DFT results

Q: What does DFT (r2SCAN) give for rhombohedral K$_3$Ag$_3$As$_2$ in R$\bar{3}$m?
A: The volume is 28 Å^3/atom.
Experiment gives it a volume of 27.64 Å³/atom (diffraction).

Task: estimate the MACE-MPA-0 (machine-learned potential) result for rhombohedral In$_3$Ga$_3$AlAs$_7$ in R3m.
Answer: volume 26 Å^3/atom